r²SCAN+rVV10 run on α-alane (aluminum hydride) finished: formation energy = -0.08 eV per atom; vs measured: formation enthalpy = -12 kJ/mol (hexagonal, 298.15 K)
r²SCAN+D4 run on jeppeite (potassium hexatitanate) finished: formation energy = -3.24 eV per atom
PBE0 run on B6P in R-3m finished: formation energy = -0.33 eV per atom; vs measured: formation enthalpy = -129.7 kJ/mol (298 K, from white phosphorus; uncertainty up to 25 kcal/mol; assumed Debye temperature used, vapour equilibrium)
revPBE+D3 run on chromium aluminum carbide MAX phase in P63/mmc, no. 194 finished: formation energy = -0.19 eV per atom
AM05 run on CoB in Pnma finished: formation energy = -0.51 eV per atom
OFR2 run on monoclinic copper germanium sulfide finished: formation energy = -0.36 eV per atom; vs measured: formation enthalpy = -213.7 kJ/mol (298 K, EMF)
DFT (PBE) run on kagome-staircase nickel orthovanadate finished: formation energy = -1.60 eV per atom
LAK run on B2 ruthenium aluminide in Pm-3m, no. 221 finished: formation energy = -0.75 eV per atom; vs measured: formation enthalpy = -124.1 kJ/mol (powder, direct synthesis calorimetry)
revPBE+D3 run on TlAsSe2 in P21/c, no. 14 finished: formation energy = -0.22 eV per atom
vdW-DF2 run on Pt2B in P63/mmc, no. 194 finished: formation energy = -0.08 eV per atom
HSE06+D3 run on 1T-titanium diselenide finished: formation energy = -1.27 eV per atom
PBE+U run on red bronze KMo3O9 in C2/m, no. 12 finished: formation energy = -2.02 eV per atom
revPBE run on copper(II) metaarsenite in P42/mbc, no. 135 (remark: it relaxed far from the starting structure) finished: formation energy = -0.90 eV per atom
r²SCANh run on lead(II) oxide in P4/nmm, no. 129 finished: formation energy = -1.22 eV per atom; vs measured: formation enthalpy = -219 kJ/mol (α, tetragonal)
DFT (PBE) run on strontium metatantalate in Pnma, no. 62 finished: formation energy = -3.02 eV per atom
optB88-vdW run on Bi2Fe4O9 in Pbam, no. 55 finished: formation energy = -1.45 eV per atom
SCAN run on Pd2Ga in Pnma, no. 62 finished: formation energy = -0.64 eV per atom; vs measured: formation enthalpy = -193 kJ/mol (give or take 0.021, by high-temperature direct synthesis calorimetry)
DFT (PBEsol) run on Rb2Zn3(SeO3)4 in P21/c, no. 14 finished: formation energy = -1.26 eV per atom
r2SCAN meta-GGA run on antifluorite rubidium sulfide finished: formation energy = -1.21 eV per atom; vs measured: formation enthalpy = -361 kJ/mol (298 K)
rVV10 run on cubic boron nitride finished: formation energy = -1.22 eV per atom; vs measured: formation enthalpy = -266.1 kJ/mol, or -1.379 eV/atom (cubic (c-BN), 298 K)
vdW-DF-cx run on Cs3As in P63cm finished: formation energy = -0.37 eV per atom
revPBE run on defect chalcopyrite mercury gallium selenide in I-4, no. 82 finished: formation energy = -0.46 eV per atom
DFT (PBEsol) run on GdFe3(BO3)4 in R32 finished: formation energy = -2.12 eV per atom
optB88-vdW run on orthorhombic calcium bromide finished: formation energy = -2.15 eV per atom; vs measured: formation enthalpy = -682.8 kJ/mol